ordered ZnS0.25Se0.25Te0.5 (P-42m)
functional: PET-MAD-S 1.6 (machine-learned potential)
mean atomic volume: 24.7 Å^3/atom

Sc4In3N7 (R3m)
functional: GW (G0W0 from r2SCAN)
calculated bandgap: 1.75 eV

MgSn2HgS4 (P2/m)
functional: PET-OMAD-S (machine-learned potential)
arithmetic mean of the Voigt and Reuss shear moduli: 23.78 GPa
modulus of elasticity (Hill average): 63.59 GPa
polycrystalline Poisson's ratio ν (Hill average): 0.337
polycrystalline longitudinal elastic wave velocity v_l: 4.089 km/s
polycrystalline shear wave velocity: 2.028 km/s
Θ_D (elastic): 244.9 K

Li3SbSe4 (I-42m)
functional: r2SCAN
enthalpy of formation: -0.90 eV atom⁻¹

TaZr2Mo5 (I4/mmm)
functional: HISS
lowest optical-branch frequency at the BZ center (negative for an imaginary mode): 70.34 cm⁻¹

BPS4 (I222)
functional: PET-OMat-S+D3(BJ) (machine-learned potential)
mean atomic volume: 21.3 Å^3/atom
experiment: volume 22.15 Å³/atom (diffraction)

Rb2Ca2SbBi (P4mm), -1.5% uniaxial strain along [100]
functional: r2SCAN
lattice constant c: 8.635 Å
mass density: 3.862 g/cm^3
average distance from each atom to its closest neighbor: 3.373 Å
d_min(Rb–first shell): 3.767 Å
maximum first-shell bond length around rubidium: 4.869 Å
mean transverse normal strain: 0.322 %

LuTiAl6 (P4/mmm)
functional: AM05
enthalpy of formation: -0.40 eV atom⁻¹